DFT results

hexagonal B2NP (No. 187) was studied in LDA, where its frequency of the lowest Γ-point optical mode (negative values denote imaginary frequencies) equals -210.7 cm^-1. tetragonal TlAl2CP (No. 99) was studied in rev-vdW-DF2 (remark: without LO-TO splitting), where its top zone-centre optical mode equals 609 cm^-1. Within LDA, cubic Mn3PdN (No. 221) (on the lattice of Mn3NiN) is found to have a mean nearest-neighbour distance of 1.964 angstrom and an average nearest-neighbor distance at the 12-coordinate Pd site of 2.564 angstrom. monoclinic Cu2GaAlO4 (No. 12) was studied in PBE, where its average electron effective mass equals 0.51 m_e. rhombohedral PdFe (No. 166) (on the lattice of NiFe) was studied in PBEsol, where its c-axis unscreened plasma energy equals 6.450 eV, its direction-averaged resistivity scaling figure of merit (ρ_0λ) equals 5.320 10⁻¹⁶ Ω m², its basal-plane ρλ equals 4.718 10⁻¹⁶ Ω m² and its ρλ along the c-axis equals 7.143 10⁻¹⁶ Ω m². orthorhombic NiCo3Si8 (No. 65) (+1.6% biaxial strain in the (010) plane, other dimensions held) was studied in PBE, where its electronic DOS in a window of about ±0.4 eV centered on the Fermi energy equals 0.289 states/eV per atom, its elastic strain energy equals 7.335 meV/atom and its mean in-plane stress (negative in compression) equals 5.545 GPa. Within LDA, monoclinic GeSSe (No. 7) is found to have an average electron effective mass of 0.47 m_e. orthorhombic PAsO4 (No. 62) (-3% biaxial strain in the (100) plane) was studied in r2SCAN+D3(BJ), where its first-shell P bond distance (max.) equals 1.563 angstrom and its strain component in the direction normal to (100) equals 2.978 %. monoclinic ordered Sn0.375Si0.125Ge0.5 (No. 8) (-1% biaxial strain in the (001) plane) was studied in GFN1-xTB (tight binding), where its average volume per atom equals 26.6 Å3/atom. In the lab, Ag2Te (P21/c) shows a = 8.162, b = 4.467, c = 8.973 Å (monoclinic beta phase, P21/c setting, on the paper's own axes) and a density of 8.32 g/cm³. Within PBEsol, beta-silver telluride (No. 14) is found to have an a of 7.832 angstrom, a b lattice parameter of 4.405 angstrom, a lattice parameter c of 8.984 angstrom, a D_calc of 8.710 g/cm³, a mean nearest-neighbour distance of 2.823 angstrom and a conventional unit-cell parameter β of 122.4 °. Within PBE, rhombohedral lithium bismuthate (LiBiO3) (No. 167) (remark: doubtful) is found to have a hole effective mass m_h* harmonically averaged over directions of 3.061 m_e. Within PBE+D3(BJ), I-gold(I) bromide (No. 141) (+1% biaxial strain in the (110) plane) (remark: without LO-TO splitting) is found to have a top zone-centre optical mode of 235 cm^-1. Within PBEsol, orthorhombic MoCo2B4 (No. 71) (-1.5% biaxial strain in the (010) plane) is found to have an electronic DOS in a window of about ±0.2 eV centered on the Fermi energy of 0.258 states/eV per atom, an elastic strain energy of 7.999 meV/atom and a mean in-plane stress (negative in compression) of -10.45 GPa. Ba2CdGeO5 (Pmm2) was studied in PBEsol+D3(BJ), where its electronic DOS in a window of about ±0.2 eV centered on the Fermi energy equals 0.150 states/eV per atom. monoclinic lithium metaborate (-0.75% uniaxial strain along [001]) was studied in PBEsol (remark: without LO-TO splitting), where its top zone-centre optical mode equals 1461 cm^-1. Ge9Sn (Imm2) was studied in PBE, where its average volume per atom equals 25.2 Å3/atom. orthorhombic Ag3CuCo2Sn2 (No. 38) (+1.5% uniaxial strain along [100]) was studied in PBEsol, where its electronic DOS in a window of about ±0.2 eV centered on the Fermi energy equals 0.762 states/eV per atom, its spin polarization near the Fermi level equals -48.31 %, its largest atomic spin magnetic moment equals 1.251 Bohr magnetons, its elastic strain energy equals 1.337 meV/atom and its uniaxial stress σ (positive in tension) equals 1.895 GPa. monoclinic Nb2O2F3 (No. 15) (+3% biaxial strain in the (001) plane) was studied in r2SCAN, where its elastic strain energy equals 12.69 meV/atom and its mean in-plane stress (negative in compression) equals 5.573 GPa. rhombohedral GeSn2N4 (No. 160) was studied in PBEsol (remark: doubtful: the gap is so narrow that the bands may be inverted), where its average electron effective mass equals 0.11 m_e. orthorhombic TaSbO5 (No. 47) was studied in PBEsol+U (remark: without LO-TO splitting), where its top zone-centre optical mode equals 955 cm^-1. Within SCAN, a free-standing 2D crystal of GST124 (GeSb2Te4) is found to have an electron affinity χ of 4.27 eV. Within LDA, rhombohedral SnPbSTe (No. 160) is found to have a D_calc of 5.735 g/cm³, a mean nearest-neighbour distance of 2.804 angstrom, an a of 4.031 angstrom, a lattice parameter c of 29.97 angstrom and an average nearest-neighbor distance at the 3-coordinate Sn site of 2.663 angstrom. monoclinic Zr3NbMo2N6 (No. 8) (+1% biaxial strain in the (010) plane) was studied in r2SCAN, where its calculated VBM–CBM gap equals 0.00 eV. spinel cobalt gallate (+2% uniaxial strain along [110]) was studied in PBE (remark: doubtful), where its hole effective mass m_h* harmonically averaged over directions equals 3.318 m_e.